First-principles data

crystal	space group	case	theory	remark	result	measured
AlB2-type ZrB$_2$	-	(10$\bar{1}$0) plane strained biaxially by -1%	DFT (PBEsol)	-	electron-phonon interaction constant lambda 0.112; electron mean free path at 300 K 53.85 nm	-
cubic LaMg$_2$	Fd$\bar{3}$m	-	r2SCAN meta-GGA	-	electron-phonon interaction constant lambda 0.542; electron mean free path at 300 K 3.817 nm	-
bcc Na	-	-	DFT (PBEsol)	-	electron-phonon interaction constant lambda 0.181; electron mean free path at 300 K 39.11 nm	electron–phonon coupling constant = 0.16 (empirical, from tunnelling, Tc and specific heat)
cubic RuNbSi	F$\bar{4}$3m	at the lattice parameters of VRuSi	r2SCAN meta-GGA	doubtful	electron-phonon interaction constant lambda 1.543; electron mean free path at 300 K 1.286 nm	-
fcc Ag	-	shear strain of +1.5% between the [110] and [001] directions	DFT (PBEsol)	-	electron-phonon interaction constant lambda 0.122; electron mean free path at 300 K 52.60 nm	unstrained Ag (Fm-3m): electron–phonon coupling constant = 0.11 (tunnelling)
LuH2	Fm-3m	on the lattice of ScH2	DFT (PBEsol)	-	electron-phonon interaction constant lambda 0.253; electron mean free path at 300 K 14.58 nm	-
CsCl-type MoTa	-	at the lattice parameters of WMo	r2SCAN meta-GGA	-	electron-phonon interaction constant lambda 0.254; electron mean free path at 300 K 18.44 nm	-
CsCl-type YMg	-	-	r2SCAN meta-GGA	-	electron-phonon interaction constant lambda 0.387; electron mean free path at 300 K 4.069 nm	-
NbRh3	Pm-3m	-	r2SCAN meta-GGA	-	electron-phonon interaction constant lambda 0.257; electron mean free path at 300 K 13.18 nm	-
B19 WIr	Pmma	+1.5% biaxial strain in the (001) plane	DFT (PBEsol)	-	electron-phonon interaction constant lambda 0.460; electron mean free path at 300 K 7.989 nm	-
AuCd-type IrMo	-	-	DFT (PBEsol)	-	electron-phonon interaction constant lambda 0.467; electron mean free path at 300 K 7.811 nm	-
cubic Laves phase Pt$_2$La	-	-	r2SCAN meta-GGA	-	electron-phonon interaction constant lambda 0.210; electron mean free path at 300 K 10.01 nm	-
rock-salt LaTe	-	-	r2SCAN meta-GGA	-	electron-phonon interaction constant lambda 0.499; electron mean free path at 300 K 4.884 nm	-
fluorite-type Ga$_2$Au	-	-	r2SCAN meta-GGA	-	electron-phonon interaction constant lambda 0.573; electron mean free path at 300 K 10.96 nm	electron–phonon coupling constant = 0.442 (fluorite, single crystal, by McMillan's formula, from measured Tc, assuming mu* = 0.1)
ScAl3	Pm-3m	on the lattice of RhAl3	r2SCAN meta-GGA	-	electron-phonon interaction constant lambda 0.139; electron mean free path at 300 K 38.50 nm	-
delta′-Al$_3$Li	Pm$\bar{3}$m	-	DFT (PBEsol)	-	electron-phonon interaction constant lambda 0.374; electron mean free path at 300 K 17.76 nm	-
B2 AlRu	Pm$\bar{3}$m	ε = +1.6% along [110], all other strain components zero	DFT (PBEsol)	-	electron-phonon interaction constant lambda 0.379; electron mean free path at 300 K 8.368 nm	-
cubic Pt	Fm$\bar{3}$m	at p = 5 GPa	r2SCAN meta-GGA	-	electron-phonon interaction constant lambda 0.645; electron mean free path at 300 K 5.553 nm	Pt (Fm-3m) at ambient pressure: electron–phonon coupling constant = 0.6 (empirical, from tunnelling, Tc and specific heat)
hexagonal TiP	P6$_3$/mmc	-	r2SCAN meta-GGA	doubtful	electron-phonon interaction constant lambda 0.357	-
CsCl-type RuSi	Pm$\bar{3}$m	-	DFT (PBEsol)	-	electron-phonon interaction constant lambda 0.152; electron mean free path at 300 K 42.47 nm	-
tetragonal NiZr$_2$	I4/mcm	at p = 3 GPa	DFT (PBEsol)	doubtful: the k-mesh, or the interpolation on it, may be too coarse	electron-phonon interaction constant lambda 0.749	-
B1 ScP	-	-	r2SCAN meta-GGA	-	electron-phonon interaction constant lambda 0.107; electron mean free path at 300 K 32.40 nm	-
fcc Ca	Fm$\bar{3}$m	at p = 1 GPa	r2SCAN meta-GGA	-	electron-phonon interaction constant lambda 0.133; electron mean free path at 300 K 21.29 nm	-
orthorhombic Al$_3$Ag	Cmmm	-	DFT (PBEsol)	-	electron-phonon interaction constant lambda 0.457; electron mean free path at 300 K 13.05 nm	-
cubic K	Im$\bar{3}$m	at p = 3 GPa	DFT (PBEsol)	doubtful	electron-phonon interaction constant lambda 0.034; electron mean free path at 300 K 158.4 nm	K (Im-3m) at ambient pressure: electron–phonon coupling constant = 0.13 (recommended thermodynamic lambda)
face-centered cubic Al	-	at p = 10 GPa	r2SCAN meta-GGA	-	electron-phonon interaction constant lambda 0.272; electron mean free path at 300 K 41.40 nm	Al (Fm-3m) at ambient pressure: electron–phonon coupling constant = 0.39 (by McMillan's formula, from superconducting Tc)
fcc Zr	-	-	DFT (PBEsol)	-	electron-phonon interaction constant lambda 1.283; electron mean free path at 300 K 1.962 nm	Zr (P63/mmc): electron–phonon coupling constant = 0.41 (empirical value)
face-centered cubic Hf	-	-	r2SCAN meta-GGA	-	electron-phonon interaction constant lambda 0.984; electron mean free path at 300 K 2.594 nm	Hf (P63/mmc): electron–phonon coupling constant = 0.34 (by McMillan's formula, from Tc and Debye temperature, mu* = 0.13)
rock-salt HfN	Fm-3m	at 1.5 GPa	r2SCAN meta-GGA	-	electron-phonon interaction constant lambda 0.953; electron mean free path at 300 K 4.436 nm	-
NiB	Cmcm	at 12 GPa	r2SCAN meta-GGA	-	electron-phonon interaction constant lambda 0.217; electron mean free path at 300 K 13.67 nm	-
rock-salt HfC	Fm-3m	at 16 GPa	r2SCAN meta-GGA	-	electron-phonon interaction constant lambda 0.162; electron mean free path at 300 K 31.36 nm	-
YB6	Pm-3m	at 10 GPa	r2SCAN meta-GGA	-	electron-phonon interaction constant lambda 0.764; electron mean free path at 300 K 5.673 nm	YB6 (hexaboride, Pm-3m) at ambient pressure: electron–phonon coupling constant = 0.9 (single crystal, tunnelling, tunneling spectroscopy)